Calculated properties

(111) cubic Cu2O surface (space group Pn-3m), 7.3 Å film by LDA+U => ionization potential (IP) 5.5 eV [observed: ionisation energy 5.78 eV ((111) face, 90 K, 6 eV laser photoemission)]
(001) monoclinic NaSb surface (space group P21/c), 11.0 Å film by HSE06@PBE => ionization potential (IP) 3.8 eV
(010) orthorhombic In3PAsSb surface (space group Imm2), 8.9 Å film by DFT-PBE => ionization potential (IP) 4.7 eV
monoclinic H4CdZnO4 (space group P2/m), isolated sheet, 2 layers by r2SCAN+D3(BJ) => ionization potential (IP) 4.3 eV
(10-11) rhombohedral SnSb2S2Te2 surface (space group R-3m), 10.6 Å film by DFT-r2SCAN => ionization potential (IP) 4.4 eV
BaBrI, isolated sheet by HSEsol (remark: doubtful) => ionization potential (IP) 7.9 eV
chalcopyrite LiInSe2 (space group I-42d), (110) surface, 8.4 Å film by revTPSS => ionization potential (IP) 6.1 eV
BiScSb2Te6, neutral Te vacancy (site 2 of 6) in a sheet, 20-atom cell by DFT-HSE06 (remark: doubtful) => ionization potential (IP) 5.1 eV
(11-20) trigonal HgCdSTe surface (space group P3m1), 6.6 Å film by DFT-PBEsol => ionization potential (IP) 5.6 eV
hexagonal BP (space group P63/mmc), isolated sheet, 2 layers by DFT-PBEsol => ionization potential (IP) 5.2 eV
Cd2SSe (space group P4/mmm), (110) surface, 11.1 Å film by DFT-PBEsol => ionization potential (IP) 5.3 eV
SnGe2O6 (space group C2/c), (001) surface, 5.3 Å film by PBE+D3(BJ) => ionization potential (IP) 7.0 eV